First-principles data

In3GaP4 (space group P-43m), -3% biaxial strain in the (001) plane by PW91 -> electron effective mass m* 0.08 m0
51R-SiC, +1% biaxial strain in the (0001) plane by EDIP (force field) -> elastic strain energy 3.245 meV per atom, mean in-plane stress σ_∥ (positive = tensile) 4.938 GPa
Sc2GaIn3N6 (space group Cm), -3% biaxial strain in the (100) plane, other dimensions held by PET-OMat-S+D3(BJ) (machine-learned potential) -> elastic strain energy 30.96 meV per atom, mean in-plane stress σ_∥ (positive = tensile) -15.68 GPa
Y2Se2HI (space group Pmm2) by GGA-PBEsol -> formation energy from the elements -1.56 eV per atom
Heusler VFe2Al, +2% biaxial strain in the (110) plane by WC -> lowest optical phonon frequency at Γ (imaginary shown as negative) 235.7 cm-1
InGaAlP3 (space group Cm), at 4 GPa by MACE-MPA-0 (machine-learned potential) -> volume per atom 21.7 A^3/atom
PbHfO3 (space group Pbam), +0.5% uniaxial strain along [010] by HSE06@PBE -> calculated E_g^dir 3.732 eV; vs experiment: unstrained PbHfO3 (perovskite, Pbam): band gap = 3.4 eV (optical measurement)
YInGa4Al2N8 (space group Pm), -2.4% uniaxial strain along [100] by PET-MAD-S 1.6 (machine-learned potential) -> elastic strain energy 5.216 meV per atom, applied uniaxial stress (σ > 0 for tension) -5.530 GPa
RuNbO4 (space group Cmmm), +0.8% biaxial strain in the (100) plane by GGA-PBE -> maximum distance from O to its first-shell neighbors 2.069 Å, lattice strain perpendicular to the (100) planes -0.444 %
BiInS3, nanosheet, on the lattice of BiInSe3 by GGA-PBEsol -> lowest optical phonon frequency at Γ (imaginary shown as negative) 38.07 cm-1
MoGeSi (space group I4mm), +3% biaxial strain in the (001) plane, other dimensions held by PET-MAD-S 1.6 (machine-learned potential) -> elastic strain energy 34.74 meV per atom, mean in-plane stress σ_∥ (positive = tensile) 12.44 GPa
HfZrO3Te, nanosheet, +1% uniaxial strain along a shortest lattice vector by GGA-PBE (remark: doubtful) -> electron affinity χ 4.21 eV